DFT results

LiNiH3 (Pm-3m) by PBE -> magnetization M 0.0 μ_B/atom
LuMnAl (#91) by r2SCAN -> largest atomic magnetic moment 3.52 μ_B, saturation magnetization 0.00 T, abs((N_↑ − N_↓)/(N_↑ + N_↓)) at EF 0.0 %, energy advantage of parallel spin alignment over the best alternative arrangement -167 meV per magnetic atom
cubic perovskite NaMgH3 by r2SCAN -> calculated electronic band gap 3.4 eV
CaMg2Bi2 (#164) by r2SCANh -> calculated minimum direct band gap 1.49 eV, calculated band gap including spin-orbit coupling 0.87 eV, ρ 5.61 g/cm3, E_compound − E_competing phases -93 meV/atom; vs experiment: density 5.8 g/cm³ (Al2CaSi2 type, direct density measurement)
GdBO3 (P21/m) by r2SCAN+rVV10 -> B0 128 GPa; vs experiment: GdBO3 (monoclinic pseudo-vaterite, C2/c): bulk modulus 170 GPa (nanostructure, 300 K, synchrotron powder XRD in diamond anvil cell)
MgZn2Se3 (I-4m2) by an optimally tuned hybrid (PBE-based) -> optimally tuned αSR 40.5 %, spread of the Wannier function used for tuning 2.25 Å²
Mn2Fe4GeSi (#166) by r2SCAN -> E_f -0.1 eV atom⁻¹
LuPdSn (#189) by r2SCAN -> ρ 10.65 g/cm3, E_compound − E_competing phases -99 meV/atom, cohesive energy of the solid 4.82 eV atom⁻¹, DOS at EF 0.36 per eV per atom
Zr2N2Se (#194) by r2SCAN -> E_f -1.9 eV atom⁻¹
Nb5Co9Ga3Ge2 (#160) by r2SCAN -> volume 13 Å3/atom
Cs2ReSe4 (#62) by r2SCAN+rVV10 -> B0 16 GPa
Ca2MgP2 (#36) by r2SCAN -> calculated electronic band gap 1.8 eV
HfAsH (#194) by PBE -> E_f -0.7 eV atom⁻¹
Na2Mn9O18 (#55), element: Na by r2SCAN+U -> mean binding energy of sodium in the compound 3.90 eV atom⁻¹, average voltage for full Na extraction 3.90 V, relative volume increase over the lattice with all sodium extracted 12.3 %, ΔE vs. competing phases (all Na extracted) 104 meV/atom
Zr3Pd4Bi4 (#8) by PBE -> ρ 9.33 g/cm3, E_compound − E_competing phases 9 meV/atom, cohesive energy of the solid 4.49 eV atom⁻¹
LaAc2Al3 (P63/mmc) by r2SCAN -> magnetization M 0.0 μ_B/atom